DFT results

DFT-LDA run on In2BP3 (space group I-4m2, no. 119), +3% strain applied along the [001] axis finished: calculated VBM–CBM gap = 0.25 eV
r2SCAN+rVV10 run on Cs2BaSrAsSb (space group Pmm2, no. 25) finished: ΔE_mix vs. P4mm Cs2Sr2AsSb and P4mm Cs2Ba2AsSb = 10.68 meV/atom
DFT (PBEsol) run on Fe3Ge (space group Pm-3m, no. 221), (001) biaxial strain, ε∥ = +1.6%, ε⊥ = 0 finished: net spin moment = 1.58 μB per atom; vs lab value: unstrained Fe3Ge (Pm-3m): net moment = 1.65 μB/atom (by magnetisation measurements)
DFT (r2SCAN) run on Pb3STeSe (space group Cmcm, no. 63) finished: ΔEf = -0.58 eV/atom
DFT (r2SCAN) run on LiScAuAl (space group F-43m, no. 216) finished: calculated VBM–CBM gap = 0.53 eV
hybrid DFT (HSE06) run on MgIn3O (space group Pm-3m, no. 221) finished: density of states within about 0.4 eV of the Fermi energy = 0.376 states/eV per atom, highest Γ-point phonon frequency of the simulation cell = 232.3 cm^-1
DFT (r2SCAN) run on TiRu2AgAl2 (space group Cmmm, no. 65) finished: lowest zone-center optical phonon frequency (negative if imaginary) = 123.8 cm^-1
DFT (r2SCAN) run on Sr3STe2 (space group C2/m) finished: mean atomic volume = 34.1 Å^3/atom
DFT (r2SCAN) run on Ba2AuBi (space group Fm-3m, no. 225) finished: mean atomic volume = 36.3 Å^3/atom
PET-OMAD-S (machine-learned potential) run on ramsdellite TiO2 (space group Pnma, no. 62), (100) biaxial strain, ε∥ = +2.4%, ε⊥ = 0 finished: total energy per atom referenced to zero strain = 10.48 meV/atom, mean in-plane normal stress in the tension-positive convention = 5.944 GPa
r2SCAN+D3(BJ) run on RhScBr6 (space group C2, no. 5) (remark: without LO-TO splitting) finished: ω_max(Γ) = 273 cm^-1
GW (G0W0 from PBEsol) run on Rb2YScSe4 (space group P2/m, no. 10) finished: calculated VBM–CBM gap = 3.01 eV